## CaHfCl6 in R-3
HSE results
volume: 28 Å³ per atom

## Mn₂FeSn in P4/mmm, No. 123
r²SCAN results
remark: doubtful
volume: 16 Å³ per atom

## C₇H₁₀O₅ in P2₁, No. 4
HSE06+D3(BJ) results
lowest optical phonon at the zone centre (negative if imaginary): 41.13 cm⁻¹

## YFeCd₅ in P4/mmm, No. 123, +1.6% biaxial strain in the (110) plane, other dimensions held
PBEsol+DMFT results
remark: not the ground state
calculated band gap: 0.0 eV

## CaMgO4 in R-3, P-1 order with 50% unlike pairs
MACE-MPA-0 (machine-learned potential) results
bulk modulus: 106 GPa

## CuGeO₃ in R3c, No. 161
r²SCAN+D3(BJ) results
density of states within about 0.2 eV of the Fermi level: 0.418 states/eV per atom
spin polarisation near the Fermi level: -100 %
largest spin moment on one atom: 0.660 μB

## SnCd7Se4Te4 in Pm
r²SCAN+rVV10 results
volume: 26 Å³ per atom

## n-butane (C₄H₁₀), at 3 GPa
HSE06+D3 results
volume: 6 Å³ per atom

## Mn₂Fe₃Co₂ in I4mm, No. 107
GGA-PBEsol results
remark: doubtful
energy of formation: 0.0 eV per atom

## ZnSe in P6₃/mmc, No. 194
optB88-vdW results
bulk modulus: 74 GPa
observed: ZnSe (F-43m): bulk modulus = 59.5 GPa

## AuCu₇ in Fm3̄m, No. 225
MACE-MPA-0 (machine-learned potential) results
volume: 13 Å³ per atom

## Nb₄InGaC₂ in P6̄m2, No. 187
PET-MAD-S 1.6 (machine-learned potential) results
elastic constant C44: 98.72 GPa
Poisson's ratio (Hill average): 0.259
longitudinal speed of sound in a polycrystal: 5.752 km/s
transverse speed of sound in a polycrystal: 3.282 km/s
elastic Debye temperature: 438.8 K

## Co₃NiCu₂ in P4mm, No. 99, -0.5% biaxial strain in the (001) plane
SCAN+rVV10 results
density of states within about 0.2 eV of the Fermi level: 0.621 states/eV per atom
spin polarisation near the Fermi level: -54.42 %
largest spin moment on one atom: 1.887 μB

## Sr₂HfPt₄Ga₃ in P4̄m2, No. 115
GGA-PBEsol results
density: 11.26 g/cm³
mean distance to the nearest neighbour: 2.703 Å
lattice constant a: 4.200 Å
lattice constant c: 11.23 Å
mean distance from the Hf site to its 8 nearest neighbours: 2.809 Å

## tetra-auricupride (AuCu), -1.5% biaxial strain in the (100) plane
r²SCAN results
lattice constant c: 3.504 Å
density: 14.97 g/cm³
mean distance to the nearest neighbour: 2.682 Å
shortest distance from Au to its first shell of neighbours: 2.682 Å
longest distance from Au to its first shell of neighbours: 2.929 Å
strain normal to the (100) plane: 2.475 %
observed: unstrained AuCu (tetra-auricupride, P4/mmm): density = 15.03 g/cm³; unstrained AuCu (P4/mmm): a = 2.8, c = 3.67 Å (X-ray diffraction)

## CrRuP in Pnma, No. 62, +2.4% biaxial strain in the (001) plane, other dimensions held
HLE16 results
largest spin moment on one atom: 4.062 μB